First-principles data

r2SCAN run on Ag4Cu2Pt3 (space group Imm2) finished: average DOS within approximately ±0.4 eV of the Fermi level = 0.433 states/eV per atom, excess enthalpy over a mechanical mixture of I4/mmm Pt5Ag4 and I4/mmm Cu5Ag4 = -37.36 meV atom⁻¹
LDA run on In2S4Zn (space group P6_3mc) finished: calculated energy band gap = 0.3 eV; vs observed: band gap = 2.4 eV (hexagonal, powder, UV-vis diffuse reflectance)